| formula | symmetry | case | functional | remark | result | lab value |
|---|---|---|---|---|---|---|
| Y2HfTiO7 | Cm | at 2.5 GPa | DFT-PBE | doubtful | hole effective mass (harmonic mean over directions) 3.470 mₑ | - |
| CuO | Fm-3m | - | PET-OMat-S (machine-learned potential) | - | bulk modulus B 169 GPa | - |
| Pb<sub>2</sub>ZrTiO<sub>6</sub> (lead zirconium titanium oxide) | No. 107 | - | DFT (LDA) | - | length of lattice vector a 5.629 Å; c-axis lattice parameter 8.190 Å; ρ 8.311 g/cm³; mean NN distance 2.041 Å | - |
| sphalerite-type CdSe | - | - | DFT (LDA) | - | bulk modulus B 58 GPa | CdSe (wurtzite, P63mc): bulk modulus 53 GPa |
| NaAl<sub>2</sub>As<sub>2</sub> (sodium aluminum arsenide) | No. 166 | - | rev-vdW-DF2 | - | ρ 3.364 g/cm³; mean NN distance 2.583 Å; length of lattice vector a 3.933 Å; c-axis lattice parameter 25.06 Å; average nearest-neighbor distance at the 3-coordinate Al site 2.463 Å | - |
| ordered W<sub>0.25</sub>Mo<sub>0.75</sub>Te<sub>2</sub> | No. 25 | - | rev-vdW-DF2 | - | length of lattice vector a 3.535 Å; unit-cell edge length b 14.07 Å; c-axis lattice parameter 6.123 Å; ρ 8.136 g/cm³; mean NN distance 2.732 Å; min. Mo–1NN distance 2.731 Å | - |
| Hf2Sn2TeS3Se4 | - | sheet, +2% biaxial strain in its plane | DFT-PBE | - | valence band maximum below the vacuum level 6.0 eV | - |
| CoPtGeSi | No. 99 | - | PET-OMat-S (machine-learned potential) | - | lowest ω<sub>opt</sub>(Γ) (< 0 if imaginary) 119.6 1/cm | - |
| HfZrTiN<sub>3</sub> (hafnium zirconium titanium nitride) | No. 156 | uniaxial strain ε = +0.8% along [11-20] | DFT-PBEsol | - | length of lattice vector a 3.139 Å; c-axis lattice parameter 7.619 Å; ρ 9.143 g/cm³; mean NN distance 2.188 Å; min. N–1NN distance 2.137 Å; longest N–neighbour distance in the first coordination sphere 2.288 Å | - |
| ordered Sc<sub>0.625</sub>Al<sub>0.375</sub>N | No. 166 | at 4 GPa | r2SCAN+rVV10 | - | calculated band-gap energy 0.8 eV | - |
| ordered PbGeS₀.₅Se₀.₅Te | Pm | - | rev-vdW-DF2 | - | ρ 6.719 g/cm³; mean NN distance 2.787 Å; length of lattice vector a 4.614 Å; unit-cell edge length b 4.164 Å; c-axis lattice parameter 12.06 Å; lattice angle β of the conventional cell 98.83 ° | - |
| GeSi<sub>2</sub>N<sub>4</sub> | No. 74 | biaxially strained by +1.6% in the (001) plane | DFT-PBE | without LO-TO splitting | maximum zone-center phonon frequency (no LO-TO splitting) 857 1/cm | - |